{"formula": "URh₂Ge₂", "sg": "No. 139", "case": "+2.4% uniaxial strain along [100], other dimensions held", "xc": "DFT-LDA", "magnetization M [μB/atom]": 0.0}
{"formula": "LuMnRh₂", "sg": "No. 47", "case": "on the lattice of TiMnRh2", "xc": "DFT (PBEsol)", "magnetization M [μB/atom]": 0.0}
{"formula": "MnNi2Ga3", "sg": "P4/mmm", "xc": "DFT (PBEsol)", "remark": "not the ground state", "magnetization M [μB/atom]": 0.0}
{"formula": "fct iron platinum", "xc": "HSE06 hybrid DFT", "magnetization M [μB/atom]": 1.8, "lab value": "net moment = 1.7 μB/atom"}
{"formula": "HfFe₂O", "sg": "No. 65", "case": "spins parallel", "xc": "DFT-LDA", "magnetization M [μB/atom]": 1.2}
{"formula": "D022 VPt3", "sg": "I4/mmm", "case": "spins alternating (101) planes", "xc": "TM", "magnetization M [μB/atom]": 0.0, "lab value": "VPt3 (I4/mmm): saturation moment per atom = 0.025 μB (4.2 K, high-field magnetization to 150 kOe)"}
{"formula": "MnRh₂In", "sg": "No. 123", "case": "-1% biaxial strain in the (001) plane", "xc": "HSE06 hybrid DFT", "magnetization M [μB/atom]": 1.2}
{"formula": "C4H12Br4FeAs", "sg": "F-43m", "case": "+4.5% shear strain between [001] and [110]", "xc": "r2SCAN+D3(BJ)", "magnetization M [μB/atom]": 0.2}
{"formula": "V₃MnSe₈", "sg": "No. 166", "xc": "r2SCAN+rVV10", "remark": "not the ground state", "magnetization M [μB/atom]": 0.5}
{"formula": "ZrMn2Zn3", "sg": "P4/mmm", "case": "-3% biaxial strain in the (001) plane", "xc": "rVV10+SOC", "magnetization M [μB/atom]": 0.0}
{"formula": "Cr₂NiAu", "sg": "No. 123", "case": "+1.2% uniaxial strain along [110]", "xc": "rev-vdW-DF2", "magnetization M [μB/atom]": 0.0}
{"formula": "Cs₂MoOCl₅", "sg": "No. 107", "xc": "HSE06 hybrid DFT", "magnetization M [μB/atom]": 0.1}
{"formula": "Ta₂VSnSe₈", "sg": "No. 156", "case": "-1% uniaxial strain along [11-20]", "xc": "BEEF-vdW", "magnetization M [μB/atom]": 0.1}
{"formula": "Co₄Au₅", "sg": "No. 139", "case": "spins ferromagnetic", "xc": "PBEsol+SOC", "magnetization M [μB/atom]": 0.8}
{"formula": "Cs₂NaMnH₆", "sg": "No. 164", "case": "+1.5% biaxial strain in the (0001) plane", "xc": "HSE06 hybrid DFT", "magnetization M [μB/atom]": 0.2}
{"formula": "Co₂Ag₃Cu₃", "sg": "No. 38", "xc": "DFT (PBEsol)", "magnetization M [μB/atom]": 0.4}
{"formula": "Mo₂IrCo₂Pt₃", "sg": "No. 25", "xc": "HSE06 hybrid DFT", "magnetization M [μB/atom]": 0.6}
{"formula": "Hf2MnNi3", "sg": "R-3m", "xc": "r2SCAN meta-GGA", "magnetization M [μB/atom]": 0.5}
{"formula": "FeCo₂Ni₂", "sg": "No. 160", "case": "+0.75% biaxial strain in the (0001) plane", "xc": "HSEsol", "remark": "doubtful: the cells may be in different spin or electronic states, so their differences needn't come from the stated change", "magnetization M [μB/atom]": 1.7}
{"formula": "C₁₀H₂₄Cu₂N₄O₈", "sg": "No. 2", "case": "at 1 GPa", "xc": "HISS", "remark": "not the ground state", "magnetization M [μB/atom]": 0.0}
{"formula": "CrN", "sg": "I4/mmm", "case": "+2% biaxial strain in the (110) plane, other dimensions held", "xc": "MVS", "magnetization M [μB/atom]": 0.0}
{"formula": "ScNiO3", "sg": "R3c", "xc": "rSCAN", "magnetization M [μB/atom]": 0.2}
{"formula": "Fe₅MnPt₆", "sg": "No. 71", "xc": "r2SCAN meta-GGA", "remark": "not the ground state", "magnetization M [μB/atom]": 1.9}
{"formula": "Ir₆CoNi", "sg": "No. 12", "case": "spins parallel", "xc": "DFT (PBEsol)", "remark": "doubtful", "magnetization M [μB/atom]": 0.2}
{"formula": "Li₂InNiF₈", "sg": "No. 65", "case": "at 3 GPa", "xc": "HSE12", "magnetization M [μB/atom]": 0.1}
{"formula": "Pt₅Ni₄", "sg": "No. 12", "xc": "mBEEF", "magnetization M [μB/atom]": 0.6}
{"formula": "Ba₂CoOsO₆", "sg": "No. 225", "xc": "TM", "magnetization M [μB/atom]": 0.4}
{"formula": "Hf3VCo4", "sg": "P4/mmm", "case": "-1% biaxial strain in the (001) plane", "xc": "r2SCAN meta-GGA", "magnetization M [μB/atom]": 0.6}
{"formula": "Pt₄Ni₅", "sg": "No. 139", "case": "+1.6% biaxial strain in the (001) plane, other dimensions held", "xc": "DFT (PBEsol)", "magnetization M [μB/atom]": 0.5}
{"formula": "Ni2Co3Cu3Al2", "sg": "Pm", "xc": "r2SCAN meta-GGA", "magnetization M [μB/atom]": 0.7}
{"formula": "Co₅Al", "sg": "No. 123", "xc": "HSE06 hybrid DFT", "magnetization M [μB/atom]": 1.6}
{"formula": "IrTl₂SbO₈", "sg": "No. 65", "xc": "SCAN+rVV10", "magnetization M [μB/atom]": 0.1}